Calculated properties

Q: What does HSE06 fit to orders give for orthorhombic CrSBr (chromium sulfide bromide) [No. 59] (transition: either)?
A: The mean-field ordering temperature by the fit to orders in HSE06 is 284 K, the Curie-Weiss temperature by the fit to orders in HSE06 is 284 K and the magnon bandwidth by the fit to orders in HSE06 is 68 meV.
Measurements on it find a highest magnon energy of 45 meV (roughly, by inelastic neutron scattering, on single crystals).

Task: estimate the r²SCAN+rVV10 result for tetragonal HgS₂ [No. 113].
Answer: magnetic moment 0.0 μB/atom

Task: estimate the r²SCAN result for the (211) chalcopyrite-type LiPN₂ surface (remark: may be polar).
Answer: surface energy 2.5 J/m2

Q: What does r²SCAN give for tetragonal SnFeMn₂ [No. 123]?
A: The volume is 15 Å³/atom.

Task: estimate the r²SCAN result for FeGa2Sn [P-421m].
Answer: volume 18 Å³/atom

Q: What does HSE06 give for cubic Fe₆Sr₄O₁₂Te [No. 217]?
A: The calculated least direct gap is 3.44 eV and the calculated band gap with spin-orbit coupling is 3.25 eV.

Task: estimate the r²SCAN result for Cu2RuO5 [Cmmm].
Answer: formation energy -0.8 eV/atom

Q: What does r²SCAN give for the (211) cubic RuVAs surface [No. 216] (remark: may be polar)?
A: The surface energy is 2.0 J/m2.

Q: What does r²SCAN+rVV10 give for monoclinic Sn₂Al₂BeN₄ [No. 11]?
A: The volume is 13 Å³/atom.

Task: estimate the r²SCAN+rVV10 result for the (10-12) hexagonal SnCdSr surface [No. 186].
Answer: surface energy 0.8 J/m2

Task: estimate the r²SCAN+U result for rhombohedral UMn₂CdO₆ [No. 146].
Answer: density 7.12 g/cm³ and energy above competing phases 28 meV/atom

Task: estimate the r²SCAN+rVV10 result for triclinic RuAu₂Se₃ [No. 2].
Answer: formation energy -0.1 eV/atom